[DFT (r2SCAN)] BaAgAs (P63/mmc), (10-12) surface: ionization potential = 3.18 eV
[DFT (LDA)] hexagonal CaSO4 (P-6), compare: structure: volume in LDA = 11.53 Å³ per atom, formation energy in LDA = -2.115 eV per atom [measured: CaSO4 (Cmcm): volume 12.73 Å³/atom (diffraction); CaSO4 (anhydrite, Cmcm): formation enthalpy -342.4 kcal/mol, or -2.475 eV/atom (298 K)]
[DFT (r2SCAN)] triclinic SrPbLa2Ni2Ru2O12 (P-1) (remark: the magnetic order is undecided): largest atomic moment = 1.62 μB, magnetisation = 0.00 T, lead of parallel spins over the best other order = -8 meV per magnetic atom
[r²SCAN+U+rVV10] SnV2O5 (P63/mmc): volume = 11.1 Å³ per atom
[r²SCAN+rVV10] cubic Y4CoPd3Sb4 (P-43m): largest atomic moment = 1.29 μB, magnetisation = 0.00 T, size of the spin polarisation at Fermi level = 0.00 %, lead of parallel spins over the best other order = -11 meV per magnetic atom
[r²SCAN+U+rVV10] ZnMn2WO6 (R3): density = 6.75 g/cm³, energy above competing phases = 30 meV/atom
[DFT (r2SCAN)] V2MnC (P63/mmc): volume = 12.0 Å³ per atom
[r²SCAN+rVV10] monoclinic Ag3InI4 (Cm), spin-paired calculation: formation energy = -0.28 eV per atom
[DFT (r2SCAN)] orthorhombic FrDy2AlO5 (P212121) (remark: 4f moments left out): net magnetic moment = 0.00 μB per atom
[DFT (r2SCAN)] monoclinic Hf2Mn2CoGa (C2/m): density = 10.82 g/cm³, energy above competing phases = 44 meV/atom, cohesive energy = 4.79 eV/atom, states at Fermi level = 0.64 per eV per atom
[hybrid DFT (HSE06)] orthorhombic SrBr2 (Pnma): calculated least direct gap = 5.64 eV
[DFT (r2SCAN)] cubic ordered In0.25Al0.75P (P-43m): density = 3.05 g/cm³, energy above competing phases = 12 meV/atom, cohesive energy = 3.98 eV/atom